Simulation summary

* rhombohedral Si2Al3 (R-3m), keeping the Ga2Al3 lattice: r²SCAN-L DOS within ~0.2 eV of EF 0.414 states/eV per atom
* hexagonal VNiC (P-62m): r²SCAN magnetization M 0.19 Bohr magnetons per atom
* monoclinic KO2Cl (C2/c): MACE-MPA-0 (machine-learned potential) (remark: doubtful: the cell is unstable against strain in DFT) Voigt–Reuss–Hill shear modulus 5.42 GPa, aggregate Young's modulus Y (VRH) 14.49 GPa, Poisson's ratio (Voigt–Reuss–Hill average) 0.337, polycrystalline longitudinal elastic wave velocity vl 3.267 km/s, isotropic aggregate VS 1.619 km/s, θD from elastic constants 194.9 K
* YC (Cmcm), on the lattice of YB: GGA-PBEsol softest optical mode frequency at q = 0 (negative if unstable) -574.7 cm^-1
* monoclinic BaSrHfS4 (P21/m): HSE computed smallest valence-to-conduction band gap at the same k-point 3.431 eV
* Cs2AgAs (Cmcm), +3% biaxial strain in the (001) plane: HISS+SOC computed band gap 1.82 eV
* tetragonal BaSrAg2Te2F2 (P4mm): PET-MAD-S 1.6 (machine-learned potential) (remark: without LO-TO splitting) top zone-centre optical mode 251 cm^-1
* Ga3AlSbAs3 (Pm): GGA-PBEsol softest optical mode frequency at q = 0 (negative if unstable) 38.41 cm^-1
* CaPdAl (P4/nmm): DFT-LDA computed band gap 0.00 eV
* monoclinic Ca2Ga2Al2Se7S (Pm): HSE formation enthalpy -1.21 eV/atom
* orthorhombic VIr: r²SCAN+SOC V/N 13.6 Å³ per atom [lab value: volume 13.67 Å³/atom (diffraction)]
* monoclinic AsSI (arsenic sulfoiodide) (P21/m), keeping the AsSBr lattice: rVV10 computed band gap 1.09 eV
* orthorhombic MoAgNi2 (Pmm2): MACE-MPA-0 (machine-learned potential) V/N 13.7 Å³ per atom
* MoP2 (Cmc21), -2% biaxial strain in the (100) plane: r²SCAN largest Mo–ligand distance in the first coordination shell 2.485 angstrom, strain perpendicular to the (100) plane 1.368 %
* tetragonal CsZnTlF4 (I4mm), +3% uniaxial strain parallel to [001]: r²SCAN computed band gap 4.56 eV
* BaInFeF6 (P3m1): GGA-PBEsol V/N 14.7 Å³ per atom
* orthorhombic ZnGaPO (Pca21): r²SCAN V/N 15.6 Å³ per atom
* HfRhCuZn (I-4m2): HSE incompressibility 156 GPa
* tetragonal BaSrCa2O4 (P4/mmm): SevenNet-0 (machine-learned potential) (remark: doubtful: the cell and its end members may not have kept one structure) mixing enthalpy with respect to Pm-3m BaSr3O4 and Pm-3m BaCa3O4 13.57 meV per atom
* monoclinic Ti4CN3 (P2/m): r²SCAN bulk resistivity at room temperature 31.6 micro-ohm cm
* rhombohedral BaHfBi2 (R-3m), -1% (0001) biaxial strain: HSE softest optical mode frequency at q = 0 (negative if unstable) 71.89 cm^-1
* In4SnO8 (C2/m): HSE computed band gap 2.73 eV
* hexagonal SrHOBr (P63mc): SevenNet-0 (machine-learned potential) V/N 21.0 Å³ per atom
* HfMo (Fd-3m): HSE V/N 18.0 Å³ per atom